First-principles data

| formula | space group | theory | remark | result | expt. |
|---|---|---|---|---|---|
| GaBN2 | P-4m2 | PET-OMAD-S (machine-learned potential) | - | elastic constant C44 194.9 GPa; Poisson's ratio (Hill average) 0.231; Vickers hardness (empirical estimate) 25.50 GPa; longitudinal speed of sound in a polycrystal 9.459 km/s; transverse speed of sound in a polycrystal 5.597 km/s; elastic Debye temperature 909.5 K | - |
| PtCoHfSi₂ | I4̄m2 | SevenNet-0 (machine-learned potential) | - | elastic constant C44 37.58 GPa | - |
| Zn₃Cd₃S₅Te | P3m1 | PET-OMAD-S (machine-learned potential) | - | elastic constant C44 14.54 GPa; Poisson's ratio (Hill average) 0.357; longitudinal speed of sound in a polycrystal 4.227 km/s; transverse speed of sound in a polycrystal 1.995 km/s; elastic Debye temperature 233.9 K | - |
| YSc3AlN5 | R3m | MACE-MPA-0 (machine-learned potential) | - | elastic constant C44 130.5 GPa; Poisson's ratio (Hill average) 0.221; longitudinal speed of sound in a polycrystal 8.918 km/s; transverse speed of sound in a polycrystal 5.339 km/s; elastic Debye temperature 778.3 K | - |
| Ga₃NPAs | P3m1 | PET-OMAD-S (machine-learned potential) | - | elastic constant C44 39.05 GPa | - |
| BaZnNF | P4/nmm | SevenNet-0 (machine-learned potential) | - | elastic constant C44 11.01 GPa; Poisson's ratio (Hill average) 0.364; longitudinal speed of sound in a polycrystal 3.895 km/s; transverse speed of sound in a polycrystal 1.800 km/s; elastic Debye temperature 235.7 K | - |
| GaPO₄ (gallium(III) phosphate) | I4̄ | PET-OMAD-S (machine-learned potential) | - | elastic constant C44 28.72 GPa; Poisson's ratio (Hill average) 0.153; longitudinal speed of sound in a polycrystal 4.233 km/s; transverse speed of sound in a polycrystal 2.709 km/s; elastic Debye temperature 358.5 K | - |
| PbSi4Ge5 | I-4m2 | PET-OMAD-S (machine-learned potential) | - | elastic constant C44 18.21 GPa; Poisson's ratio (Hill average) 0.340; longitudinal speed of sound in a polycrystal 4.486 km/s; transverse speed of sound in a polycrystal 2.211 km/s; elastic Debye temperature 259.9 K | - |
| V₃WP₄ | P3̄m1 | PET-MAD-S 1.6 (machine-learned potential) | - | elastic constant C44 196.6 GPa | - |
| Cu₂AgNi | P4mm | SevenNet-0 (machine-learned potential) | - | elastic constant C44 52.61 GPa; Poisson's ratio (Hill average) 0.398; longitudinal speed of sound in a polycrystal 4.378 km/s; transverse speed of sound in a polycrystal 1.800 km/s; elastic Debye temperature 257.2 K | - |
| P₂Se₃ (diphosphorus triselenide) | R3̄m | PET-OMat-S+D3(BJ) (machine-learned potential) | - | elastic constant C44 14.89 GPa; Poisson's ratio (Hill average) 0.262; longitudinal speed of sound in a polycrystal 3.649 km/s; transverse speed of sound in a polycrystal 2.073 km/s; elastic Debye temperature 250.7 K | - |
| FeCo2Si6 | P-3m1 | SevenNet-l3i5 (machine-learned potential) | - | elastic constant C44 21.35 GPa; Poisson's ratio (Hill average) 0.439; longitudinal speed of sound in a polycrystal 6.605 km/s; transverse speed of sound in a polycrystal 2.182 km/s; elastic Debye temperature 315.2 K | - |
| BiNiO₃ (bismuth nickel oxide) | R3c | SevenNet-l3i5 (machine-learned potential) | doubtful: it relaxed to a cell whose proportions differ from the given one's by over 8% | elastic constant C44 57.02 GPa; Poisson's ratio (Hill average) 0.307; longitudinal speed of sound in a polycrystal 4.607 km/s; transverse speed of sound in a polycrystal 2.431 km/s; elastic Debye temperature 346.0 K | - |
| Sn₃P₄ | P6₃/m | PBEsol | - | elastic constant C44 11.75 GPa | - |
| Au₂Li₇N₃ | R3̄m | MACE-MPA-0+D3(BJ) (machine-learned potential) | - | elastic constant C44 27.12 GPa | - |
| BiSbSe₃ | R3m | PBE+D3(BJ) | - | elastic constant C44 29.74 GPa | - |
| Hg₄Mg₃S₂Se₅ | R3m | PET-OMAD-S (machine-learned potential) | - | elastic constant C44 11.60 GPa | - |
| NbTaC₂ | P6̄m2 | MACE-MPA-0 (machine-learned potential) | - | elastic constant C44 108.4 GPa; Poisson's ratio (Hill average) 0.375; longitudinal speed of sound in a polycrystal 6.400 km/s; transverse speed of sound in a polycrystal 2.859 km/s; elastic Debye temperature 407.8 K | - |
| MoZrN₂ | P3̄m1 | SevenNet-l3i5 (machine-learned potential) | - | elastic constant C44 111.5 GPa | - |
| MoTiCN | R3m | MACE-MPA-0 (machine-learned potential) | - | elastic constant C44 97.69 GPa; Poisson's ratio (Hill average) 0.322; longitudinal speed of sound in a polycrystal 7.402 km/s; transverse speed of sound in a polycrystal 3.791 km/s; elastic Debye temperature 588.3 K | - |
| BP | R-3m | PET-MAD-S 1.6+D3(BJ) (machine-learned potential) | - | elastic constant C44 135.9 GPa | - |
| GaInSb₂ | P3m1 | PBE | doubtful | elastic constant C44 18.30 GPa; Poisson's ratio (Hill average) 0.261; Vickers hardness (empirical estimate) 3.386 GPa; longitudinal speed of sound in a polycrystal 3.604 km/s; transverse speed of sound in a polycrystal 2.049 km/s; elastic Debye temperature 210.8 K | - |
| GaIn₂Cu₃Se₆ | P4̄m2 | SevenNet-0 (machine-learned potential) | - | elastic constant C44 20.25 GPa; Poisson's ratio (Hill average) 0.358; longitudinal speed of sound in a polycrystal 3.671 km/s; transverse speed of sound in a polycrystal 1.724 km/s; elastic Debye temperature 199.0 K | - |
| SnSSe | R3m | PBE+D3(BJ) | - | elastic constant C44 -3.60 GPa | - |
| Hf₂CN | P4/mmm | SevenNet-0 (machine-learned potential) | - | elastic constant C44 107.0 GPa; Poisson's ratio (Hill average) 0.283; longitudinal speed of sound in a polycrystal 5.712 km/s; transverse speed of sound in a polycrystal 3.143 km/s; elastic Debye temperature 454.2 K | - |
| 2H-zinc(II) sulfide | - | SevenNet-0 (machine-learned potential) | - | elastic constant C44 26.81 GPa; Poisson's ratio (Hill average) 0.309; longitudinal speed of sound in a polycrystal 5.261 km/s; transverse speed of sound in a polycrystal 2.764 km/s; elastic Debye temperature 337.6 K | C44 28.6 GPa, Poisson's ratio 0.31 (single crystal); ZnS (F-43m): transverse speed of sound 2.776 km/s (295 K, Voigt-Reuss-Hill average of measured elastic constants); ZnS (phase not stated): Debye temperature 306 K (298 K, from elastic constants, from room-temperature elastic constants); ZnS (sphalerite, F-43m): longitudinal speed of sound 5.38 km/s |
| B2Al5P2As5 | R3m | GFN1-xTB (tight binding) | - | elastic constant C44 12.61 GPa; Poisson's ratio (Hill average) 0.373; Vickers hardness (empirical estimate) 3.577 GPa; longitudinal speed of sound in a polycrystal 5.635 km/s; transverse speed of sound in a polycrystal 2.537 km/s; elastic Debye temperature 318.6 K | - |
| wurtzite magnesium telluride | - | PET-OMAD-S (machine-learned potential) | - | elastic constant C44 10.24 GPa; Poisson's ratio (Hill average) 0.356; longitudinal speed of sound in a polycrystal 3.694 km/s; transverse speed of sound in a polycrystal 1.745 km/s; elastic Debye temperature 181.6 K | - |
| rutile-type silicon(IV) oxide | - | MACE-MPA-0 (machine-learned potential) | - | elastic constant C44 226.6 GPa; Poisson's ratio (Hill average) 0.210; longitudinal speed of sound in a polycrystal 11.60 km/s; transverse speed of sound in a polycrystal 7.029 km/s; elastic Debye temperature 1151 K | C44 252 GPa (stishovite (rutile structure), 298 K), Poisson's ratio 0.217 (stishovite, 298 K, isotropic aggregate average from single-crystal elastic constants), longitudinal speed of sound 11.9 km/s (stishovite), transverse speed of sound 7.405 km/s (stishovite, single crystal, 298 K, Hill average from single-crystal constants, Brillouin scattering), Debye temperature 1183 K (single crystal, from elastic constants, mean sound speed from measured single-crystal elastic constants) |
| In2Ga3AlAs6 | P3m1 | SevenNet-l3i5 (machine-learned potential) | - | elastic constant C44 24.56 GPa; Poisson's ratio (Hill average) 0.289; Vickers hardness (empirical estimate) 4.112 GPa; longitudinal speed of sound in a polycrystal 4.316 km/s; transverse speed of sound in a polycrystal 2.352 km/s; elastic Debye temperature 264.6 K | - |
| Mg₅S₄Te | I4̄m2 | PET-MAD-S 1.6 (machine-learned potential) | - | elastic constant C44 29.69 GPa; Poisson's ratio (Hill average) 0.330; longitudinal speed of sound in a polycrystal 5.601 km/s; transverse speed of sound in a polycrystal 2.822 km/s; elastic Debye temperature 323.9 K | - |
| Au | Fm-3m | r2SCAN | - | elastic constant C44 26.18 GPa; Poisson's ratio (Hill average) 0.443; longitudinal speed of sound in a polycrystal 3.104 km/s; transverse speed of sound in a polycrystal 0.996 km/s; elastic Debye temperature 129.8 K | C44 42 GPa (fcc, 298 K), Poisson's ratio 0.42 (fcc), longitudinal speed of sound 3240 m/s (293 K, hard drawn), transverse speed of sound 1.2 km/s (approximate), Debye temperature 165 K (fcc) |